| crystal | symmetry | case | lab value | method | remark | volume [Å³ per atom] |
|---|---|---|---|---|---|---|
| LiMgBN2 | I-4m2 | - | - | DFT (r2SCAN) | - | 12.5 |
| ordered Rb0.5K0.5TlBr1.5Cl0.5 | Pm, monoclinic | - | - | PET-MAD-S 1.6 (machine-learned potential) | - | 37.1 |
| Ga2TeS | P63mc | - | - | rVV10 | - | 27.0 |
| TiMo3 | Immm, orthorhombic | - | - | LAK | - | 16.4 |
| RhGaS | Pmn2_1, orthorhombic | - | - | hybrid DFT (HSE06) | - | 16.1 |
| MgPb2S2Se | Immm, orthorhombic | - | - | DFT-LDA | - | 23.2 |
| Hg2STe | P-4m2 | +1% biaxial strain in the (001) plane | - | Stillinger-Weber (force field) | - | 29.3 |
| Re2Al | I4/mmm, tetragonal | - | - | MACE-MPA-0 (machine-learned potential) | - | 14.3 |
| TiRhCo2 | I4/mmm, tetragonal | pressure: 4.5 GPa | - | r2SCAN-L | - | 12.1 |
| AsSBr | P-1, triclinic | pressure: 2 GPa | - | DFT-LDA | - | 22.3 |
| ZrAuIn | F-43m, cubic | - | - | DFT-LDA | - | 21.4 |
| TiVGe2Si2 | C2 | - | - | DFT (r2SCAN) | - | 14.2 |
| HfPtNiSi2 | I-4m2, tetragonal | - | - | HSE12 | - | 14.5 |
| Ag2ZrCl6 | R-3 | -2% biaxial strain in the (0001) plane | - | r2SCAN+D3(BJ) | - | 23.9 |
| Pd2Ni | I4/mmm, tetragonal | +2% [001] uniaxial strain | - | SevenNet-l3i5 (machine-learned potential) | doubtful: it relaxed to a cell whose proportions differ from the given one's by over 8% | 13.9 |
| Hg2MgSSe2 | P3m1, trigonal | - | - | r2SCAN+SOC | - | 27.0 |
| beta-TaNO | P2_1/c, monoclinic | - | volume 10.66 Å³/atom (diffraction) | r2SCAN+D3(BJ)-ATM+SOC | - | 10.6 |
| FrAlS2 | C2/c | - | - | MS1 | - | 33.5 |
| NbCoNiAl | F-43m | -1% uniaxial strain along [111] | - | DFT (PBEsol) | - | 12.8 |
| Cu3Au-type MnPt3 | - | - | volume 14.83 Å³/atom (diffraction) | DFT-LDA | - | 14.1 |
| Pb4SSe2Te | P2/m | -0.8% biaxial strain in the (001) plane | - | PET-OMat-S (machine-learned potential) | - | 30.4 |
| KGaGeSe3S | P1 | - | - | optB88-vdW | - | 28.8 |
| ordered GaP0.25As0.5Sb0.25 | P-4m2, tetragonal | - | - | PET-OMat-S (machine-learned potential) | - | 24.5 |
| L12 TiPd3 | - | (111) plane strained biaxially by +1.5% | unstrained TiPd3 (Pm-3m): volume 13.94 Å³/atom (diffraction) | MEAM (force field) | - | 15.1 |